Computed values

Crystal, Space group, System, Theory, Remark, Result, experimental value
Ir3PtNi2, "P3m1, No. 156", -, PBEsol, -, density of states within about 0.4 eV of the Fermi level 1.471 states/eV per atom; spin polarisation near the Fermi level -22.76 %; largest spin moment on one atom 0.702 μB, -
chalcopyrite ZnSnAs2, I-42d, -, HSE06, -, lattice constant a 5.882 Å; lattice constant c 11.78 Å; density 5.443 g/cm³; mean distance to the nearest neighbour 2.517 Å; mean distance from Sn to its 4 nearest neighbours 2.616 Å, "a = 5.851, c = 11.703 Å (experimental value quoted from earlier work), density = 5.53 g/cm³ (chalcopyrite, pycnometric)"
ordered Zn0.5Cd0.5Se, "R3m, No. 160", 2/2 superlattice, HSE06, -, volume 26.0 Å³/atom, -
CsScO2, "R-3m, No. 166", -, r2SCAN, -, elastic Debye temperature 427.8 K, -
B1 PbS, -, -, r2SCAN, -, volume 26.7 Å³/atom, "volume = 25.98 Å³/atom (200 K, diffraction)"
CsK2Au3As2, "R-3m, No. 166", -, HSE06, -, density 6.609 g/cm³; mean distance to the nearest neighbour 2.905 Å; lattice constant a 6.320 Å; lattice constant c 20.74 Å; mean distance from K to its 14 nearest neighbours 3.697 Å, -
ordered LiLuPdSi0.5Ge0.5, "P3m1, No. 156", 3/3 superlattice, LDA, -, calculated band gap 0.49 eV, -
Mo2FeCoIr4, Pmmm, 1 + 1 superlattice, optPBE-vdW, -, density of states within about 0.4 eV of the Fermi level 0.951 states/eV per atom, -
NbVRu4Zn2, P4/mmm, 1 + 1 superlattice, MS-PBEl, -, calculated band gap 0.00 eV, -
ZnPd3, "P63/mmc, No. 194", -, optPBE-vdW, -, density of states within about 0.4 eV of the Fermi level 0.858 states/eV per atom, -
NbMoSe4, "R3m, No. 160", 1/1 superlattice, HSE06+D3(BJ), doubtful: it includes the strain energy of another functional's geometry, formation energy -0.83 eV/atom, -
NbAg, "Cmme, No. 67", -, PBEsol, -, formation energy 0.07 eV/atom, -
NbMnFe, "Imma, No. 74", -, r2SCAN, "doubtful: a missing or small moment may come from starting with too little spin, or none", formation energy 0.19 eV/atom, -
TaWRu4In2, "P-3m1, No. 164", 3/3 superlattice, r2SCAN, -, calculated band gap 0.00 eV, -
Ba2MgZnN, P4/mmm, -, HSE06, -, calculated band gap 0.00 eV, -
InBr, "Fm-3m, No. 225", -, HSE06, -, volume 37.5 Å³/atom, InBr (Cmcm): volume = 32.67 Å³/atom (diffraction)